We ran GAM on Li2TlAsO4 (I-42m) and found that its formation energy is -1.45 eV/atom.
We ran PET-MAD-S 1.6 (machine-learned potential) on rhombohedral BaBiO3 (under biaxial strain of +2.25% in the (11-20) plane, other dimensions fixed) (remark: doubtful: the cells may differ in a second way, such as a distortion that only some of them made, so their differences needn't come from the stated change) and found that its energy difference ΔE with respect to the unstrained lattice is 12.36 meV/atom.
When ScMnAsO (P4/nmm, No. 129) (+0.5% (001) biaxial strain) is calculated with r2SCAN+rVV10, the density of electronic states g(E) within roughly 0.2 eV on either side of the Fermi level is 0.491 states/eV per atom, the spin polarisation near the Fermi level is 23.06 %, the largest on-site spin moment is 3.398 μB, the energy difference ΔE with respect to the unstrained lattice is 0.342 meV/atom and the mean in-plane stress σ∥ (positive = tensile) is 0.812 GPa.
We ran rVV10 on gamma-GaSe (uniaxial strain ∥ [1-100]: +1%) and found that its calculated direct band gap is 0.223 eV. Experimentally, unstrained GaSe (R3m) has a band gap of 2.0 eV.
When TiSnTe4 (P3m1, No. 156) (under biaxial strain of +1.5% in the (0001) plane, other dimensions fixed) is calculated with rVV10, the density of electronic states g(E) within roughly 0.2 eV on either side of the Fermi level is 0.683 states/eV per atom, the energy difference ΔE with respect to the unstrained lattice is 3.676 meV/atom and the mean in-plane stress σ∥ (positive = tensile) is 1.208 GPa.
We ran r2SCAN meta-GGA on ordered AlP0.5Sb0.5 (P3m1, No. 156) (+2% (0001) biaxial strain) and found that its calculated direct band gap is 0.569 eV.
When Sr2LaNbO6 (I4/m, No. 87) is calculated with r2SCAN meta-GGA (remark: doubtful), the reciprocal of the direction-averaged inverse hole effective mass is 2.421 m_e.
We ran r2SCAN meta-GGA on PbTiS2Se2 (P3m1, No. 156) and found that its calculated E_gap is 0.00 eV.
We ran r2SCAN+D3(BJ) on 3R-InSe (uniaxial strain ∥ [1-100]: -2%) and found that its calculated E_gap is 0.96 eV. Measurements on unstrained InSe (R3m) find a band gap of 1.26 eV (300 K, Photoluminescence).
When Na2PbHgCl6 (R3) is calculated with PET-MAD-S 1.6 (machine-learned potential), the shear modulus (VRH average) is 7.58 GPa, the VRH-averaged elastic modulus E is 20.81 GPa, the C11 is 37.80 GPa, the C12 is 23.42 GPa, the C13 is 21.75 GPa and the C33 is 35.64 GPa.
When BaAgO4 (P-1, No. 2) is calculated with DFT-LDA, the formation energy is -1.31 eV/atom.
We ran DFT-LDA on K4SiGeSb4 (I222) (remark: doubtful: the gap is so narrow that the bands may be inverted) and found that its reciprocal of the direction-averaged inverse hole effective mass is 0.398 m_e.